DFT results

Task: estimate the r2SCAN meta-GGA result for blue gold (AuIn<sub>2</sub>) (-0.5% uniaxial strain parallel to [001]).
Answer: cell volume per atom 23.7 A^3/atom
Experimentally, unstrained AuIn2 (Fm-3m) has a volume of 22.91 Å³/atom (diffraction).

Q: What does DFT (PBEsol) give for Sr<sub>3</sub>SnTe<sub>4</sub> in Pm-3m?
A: The cell volume per atom is 35.1 A^3/atom.